Calculated properties

- nickel oxide in P42/mnm: PBEsol cell volume per atom 10.8 Å³/atom [lab value: NiO (Fm-3m): volume = 9.08 Å³/atom (diffraction)]
- MnFe3Ni12 in P4/mmm: SevenNet-0 (machine-learned potential) (remark: without LO-TO splitting) maximum zone-center phonon frequency (no LO-TO splitting) 292 1/cm
- SrAg4SnO4 in C2: MACE-MPA-0 (machine-learned potential) (remark: without LO-TO splitting) maximum zone-center phonon frequency (no LO-TO splitting) 439 1/cm
- spinel MgGa2O4 in Fd-3m: PBEsol cell volume per atom 10.5 Å³/atom
- strontium calcium ruthenium oxide SrCaRu2O6 in Imm2: SevenNet-l3i5 (machine-learned potential) cell volume per atom 12.2 Å³/atom
- zirconium monochloride in R-3m: PBE+D3(BJ) lattice parameter along the a axis 3.402 Å, length of lattice vector c 26.54 Å, mass per unit volume 4.743 g/cm^3, average nearest-neighbour interatomic distance 2.624 Å [lab value: a = 3.421, c = 26.693 Å (Guinier X-ray powder diffraction)]
- magnesium cadmium zinc oxide Mg4CdZnO6 in P2/m, at 12 GPa: HSE06@PBE calculated band gap Eg 4.50 eV
- cobalt palladium silicide CoPd3Si8 in R-3m: LDA electronic density of states near the Fermi level (within about 0.4 eV) 0.276 states/eV per atom
- GaBBi2 in P3m1, +0.8% biaxial strain in the (0001) plane: PBE lattice parameter along the a axis 4.221 Å, length of lattice vector c 7.072 Å, mass per unit volume 7.586 g/cm^3, average nearest-neighbour interatomic distance 2.515 Å, smallest first-neighbour distance of gallium 2.697 Å, maximum distance from Ga to its first-shell neighbors 2.781 Å
- barium zirconium lead oxide Ba2ZrPbO6 in P4/mmm: PBE (remark: doubtful: the gap is so narrow that the bands may be inverted) electron band mass 0.18 m₀
- Cd4ZnHgSe2Te4 in P3m1: PBE (remark: doubtful: it includes the strain energy of another functional's geometry) formation energy per atom -0.38 eV/atom
- tantalum tungsten molybdenum phosphide Ta2WMoP4 in P3m1: SevenNet-l3i5 (machine-learned potential) bulk elastic modulus 222 GPa
- Ti6SeS5 in P-6m2: PW91 (remark: doubtful: it includes the strain energy of another functional's geometry) formation energy per atom -1.42 eV/atom
- cobalt(II) sulfide in P63/mmc: PBEsol electronic density of states near the Fermi level (within about 0.4 eV) 0.943 states/eV per atom
- calcium tin sulfide Ca2SnS4 in Ama2: PBEsol (remark: doubtful: it includes the strain energy of another functional's geometry) formation energy per atom -1.37 eV/atom
- tungsten molybdenum oxide WMo3O8 in Cmmm, on the lattice of WRu3O8: revPBE electronic density of states near the Fermi level (within about 0.4 eV) 0.532 states/eV per atom
- rock-salt AgCl in Fm-3m, on the lattice of NaCl: PBEsol average nearest-neighbour interatomic distance 2.802 Å, mean Ag-site bond distance (CN = 6) 2.802 Å
- niobium nitride in F-43m, on the lattice of HfN: PBEsol average nearest-neighbour interatomic distance 2.105 Å, mean Nb-site bond distance (CN = 4) 2.105 Å
- tin germanide SnGe3 in P3m1: LDA electronic density of states near the Fermi level (within about 0.2 eV) 0.105 states/eV per atom
- ZnTe in F-43m, +1.5% biaxial strain in the (001) plane: GW (G₀W₀@PBE) calculated lowest direct bandgap 2.110 eV [lab value: unstrained ZnTe (sphalerite, F-43m): band gap = 2.25 eV (at Γ)]
- potassium lithium niobium oxide KLiNb2O6 in R32: PBEsol hole effective mass (harmonic mean over directions) 2.046 m₀
- demicheleite-(I) (bismuth sulfoiodide), -4.5% uniaxial strain along [100]: r2SCAN+rVV10 hole effective mass (harmonic mean over directions) 1.611 m₀, elastic strain energy 6.804 meV/atom, uniaxial stress (+ tensile, − compressive) -1.506 GPa
- hafnium iron antimonide Hf10FeSb5 in I422: PBE lattice parameter along the a axis 11.01 Å, length of lattice vector c 5.550 Å
- Al4TeSe2S, nanosheet: r2SCAN electron band mass 0.45 m₀
- ScGaO3 in I4/mcm, on the lattice of ScAlO3: PBE average nearest-neighbour interatomic distance 1.926 Å, mean Ga-site bond distance (CN = 6) 1.889 Å
- SrNbO2S in P4/mmm: LAK formation energy per atom -2.47 eV/atom
- chromium diselenide, nanosheet: PBEsol (remark: not the ground state) net magnetization 0.72 μB per atom
- chromium molybdenum oxide Cr2MoO9 in P4/mmm: PBEsol formation energy per atom -1.50 eV/atom
- Co-Ag compound CoAg in P-6m2: MACE-MPA-0 (machine-learned potential) elastic stiffness c44 34.64 GPa
- Cd3ZnSe2Te2 in Cm, -3% uniaxial strain along [001], other dimensions held: LDA calculated band gap Eg 0.53 eV
- scandium gallium aluminum oxide ScGa2AlO6 in R3, +2.4% uniaxial strain along [0001]: PBEsol electron band mass 0.37 m₀
- lithium tantalum niobium oxide Li2TaNbO6 in R3, R3 order with 77% unlike pairs: PBE (remark: doubtful: it includes the strain energy of another functional's geometry) formation energy per atom -2.58 eV/atom